CdI2-type GeI2 (P-3m1), -0.75% biaxial strain in the (0001) plane
functional: LDA
volume: 32.7 Å³/atom
measured: unstrained GeI2 (P-6m2): volume = 32.94 Å³/atom (diffraction)

Tl$_{2}$HSeBr (P2$_{1}$/m, #11)
functional: r²SCAN
volume: 28.4 Å³/atom

MnRhF$_{6}$ (R$\bar{3}$, #148)
functional: PET-OMat-S (machine-learned potential)
remark: not the ground state
volume: 13.7 Å³/atom

SrCa$_{2}$Zn$_{2}$P$_{4}$ (C2/m, #12)
functional: r²SCAN
volume: 21.3 Å³/atom

Ru$_{5}$Cu (P$\bar{6}$2m, #189)
functional: r²SCAN+SOC
volume: 13.2 Å³/atom

Sc$_{2}$YAlN$_{4}$ (P3m1, #156)
functional: r²SCAN
volume: 13.9 Å³/atom

Ag$_{2}$In (C2/c, #15)
functional: PBEsol
volume: 18.3 Å³/atom

AgMnO$_{2}$ (C2/m, #12), under biaxial strain of -2% in the (100) plane
functional: HISS
remark: not the ground state
volume: 12.4 Å³/atom

In2Ga2N3As (Cm)
functional: LDA
volume: 15.7 Å³/atom

Cs$_{3}$O$_{4}$F (I4/mmm, #139)
functional: HSEsol
volume: 23.0 Å³/atom

HfTa$_{2}$C$_{3}$ (P$\bar{3}$m1, #164)
functional: LDA
volume: 13.0 Å³/atom

In$_{3}$GaAl$_{2}$P$_{2}$As$_{4}$ (P1, #1)
functional: PBEsol
volume: 24.4 Å³/atom

ScO2 (P-1)
functional: HSE06
volume: 11.0 Å³/atom

Hg$_{5}$ZnS$_{2}$Te$_{4}$ (P3m1, #156)
functional: PET-OMAD-S (machine-learned potential)
volume: 30.3 Å³/atom

VGe (P2$_{1}$3, #198)
functional: optB88-vdW
volume: 14.8 Å³/atom

Ta2Au (Fmmm)
functional: PET-OMat-S (machine-learned potential)
volume: 17.9 Å³/atom

Na$_{2}$AgAsS$_{4}$ (I$\bar{4}$, #82)
functional: rev-vdW-DF2
volume: 22.9 Å³/atom

gallium sesquitelluride (R$\bar{3}$m, #166)
functional: r²SCAN+rVV10
volume: 26.6 Å³/atom

VNi2Ag (P4/mmm)
functional: r²SCAN
volume: 12.8 Å³/atom

GeSi$_{2}$C$_{3}$ (Cm, #8), under biaxial strain of +2% in the (001) plane
functional: GFN1-xTB (tight binding)
volume: 12.3 Å³/atom

KGaPo2 (I4/mcm)
functional: HSE06
volume: 35.2 Å³/atom

Cd4HgSe5 (R3m), at 4 GPa
functional: r²SCAN
volume: 27.1 Å³/atom

Rb2LiRhBr6 (P-3m1), +3% uniaxial strain along [11-20]
functional: SevenNet-0+D3(BJ) (machine-learned potential)
volume: 29.0 Å³/atom

MgScTiCSn (Pmmm, #47), uniaxial strain ∥ [010]: +0.75%
functional: PBEsol
volume: 16.6 Å³/atom

GaAl$_{4}$P$_{5}$ (I$\bar{4}$, #82), under biaxial strain of +1% in the (110) plane
functional: GFN1-xTB (tight binding)
volume: 21.9 Å³/atom

AlSc$_{4}$Zr (P4/mmm, #123)
functional: rMS-RPBEl
volume: 23.3 Å³/atom

HfZrMo$_{4}$ (F$\bar{4}$3m, #216)
functional: LDA
volume: 17.4 Å³/atom

AlAsSiO (P4/nmm)
functional: PBEsol
volume: 16.1 Å³/atom

CaAu$_{5}$Zn (I$\bar{4}$m2, #119)
functional: PET-OMat-S (machine-learned potential)
volume: 19.5 Å³/atom

YPdP (P63/mmc), +2% biaxial strain in the (0001) plane
functional: PET-OMat-S (machine-learned potential)
volume: 19.4 Å³/atom

IrIn$_{6}$ (P4/mmm, #123), under biaxial strain of +3% in the (110) plane
functional: HSE06
volume: 24.7 Å³/atom

TlGaCl$_{3}$F$_{3}$ (P1, #1)
functional: r²SCAN
volume: 19.1 Å³/atom